DFT results

Q: What does r2SCAN meta-GGA give for rock salt lithium fluoride (remark: without LO-TO splitting)?
A: The top zone-centre optical mode is 319 cm-1.
When it is measured, the highest zone-centre phonon is 305.2 cm⁻¹.

Task: estimate the r2SCAN meta-GGA result for Cu$_3$Ta$_7$O$_{19}$ in P6$_3$/m (remark: without LO-TO splitting).
Answer: top zone-centre optical mode 997 cm-1

Q: What does r²SCAN+rVV10 give for H$_3$O$_2$ in C2/c (remark: without LO-TO splitting)?
A: The top zone-centre optical mode is 3431 cm-1.

Task: estimate the r2SCAN meta-GGA result for magnesium fluoride (MgF$_2$) in Pbcn (remark: without LO-TO splitting).
Answer: top zone-centre optical mode 525 cm-1
When MgF2 (P42/mnm) is measured, the highest zone-centre phonon is 515 cm⁻¹ (polarized Raman scattering at room temperature).

Q: What does r²SCAN+U give for Sr$_3$VSi$_2$O$_8$ in P$\bar{3}$m1 (remark: has imaginary modes; without LO-TO splitting)?
A: The top zone-centre optical mode is 1037 cm-1.

Q: What does r2SCAN meta-GGA give for GdNbO4 in C2/c (remark: without LO-TO splitting)?
A: The top zone-centre optical mode is 807 cm-1.

Task: estimate the r²SCAN+rVV10 result for gold difluoride (AuF$_2$) in Immm (remark: without LO-TO splitting).
Answer: top zone-centre optical mode 392 cm-1

Q: What does r2SCAN meta-GGA give for BiSc$_3$S$_6$ in P2$_1$/m (remark: without LO-TO splitting)?
A: The top zone-centre optical mode is 355 cm-1.